r2SCAN shifted to the HSE06 gap gives TcTlF₆ [#166] a refractive index at long wavelengths of 1.84, an electronic permittivity of 3.38, a refractive index at 589 nm of 1.82, a birefringence at long wavelengths of 0.150, a birefringence at 589 nm of 0.144 and an onset of direct absorption at 1 per μm of 1.91 eV. In the lab, Ba2SiO4 (Pnma) shows a refractive index of 1.81 (at 589 nm, least principal value, immersion). r2SCAN shifted to the HSE06 gap predicts that Ba2SiO4 [P21/m] has a refractive index at long wavelengths of 1.74, an electronic permittivity of 3.02, a refractive index at 589 nm of 1.76, a birefringence at long wavelengths of 0.024, a birefringence at 589 nm of 0.025 and a Abbe number of 51. r2SCAN shifted to the HSE06 gap + spin-orbit coupling gives Li₂U₃O₁₅P₂ [#141] a refractive index at long wavelengths of 1.76, an electronic permittivity of 3.09, a refractive index at 589 nm of 1.79, a birefringence at long wavelengths of 0.096, a birefringence at 589 nm of 0.109 and a Abbe number of 33. r2SCAN+rVV10 shifted to the HSE06 gap predicts that C₁₈H₄F₁₀N₂O [#1] has a refractive index at long wavelengths of 2.00, an electronic permittivity of 3.99, a refractive index at 589 nm of 2.51, a birefringence at long wavelengths of 1.025, a birefringence at 589 nm of 2.031 and an onset of direct absorption at 1 per μm of 2.46 eV.